DFT results

crystal	space group	system	expt.	method	result
Cu1 Ga1 Mg2 S4	Pmn21, #31	-	-	HSE	theoretical Eg (direct) 3.08 eV
TlLuYCl7	R3	-	-	HSE	atomic volume 29.9 A^3/atom
Ag1 F4 Fe1	R3, #146	-	-	r²SCAN	largest site-resolved magnetic moment 3.96 μ_B; saturation magnetization 0.00 T; min(E_non-FM) − EFM -103.8 meV per magnetic atom
Pb6As2S11	P-3	-	-	r2SCAN+rVV10	formation energy -0.32 eV/atom
Cu2 Hg1 I4	I-4, #82	-	Cu2 Hg1 I4 (I-42m): volume = 32.45 Å³/atom (diffraction)	r²SCAN	atomic volume 33.6 A^3/atom
B1 Be1 N1 Ti1	P-3m1, #164	-	-	r²SCAN	bulk elastic modulus 249 GPa
SrCo3Ga2	P6/mmm	no spin	-	r²SCAN	theoretical density 7.30 g/cc; energy of cohesion 3.56 eV/atom; DOS at the Fermi level 1.06 per eV per atom
Ru1 Sb1	P63/mmc, #194	-	-	r²SCAN	theoretical density 9.74 g/cc; E_hull (compound itself excluded from the hull) 127 meV/atom; energy of cohesion 4.51 eV/atom; DOS at the Fermi level 0.57 per eV per atom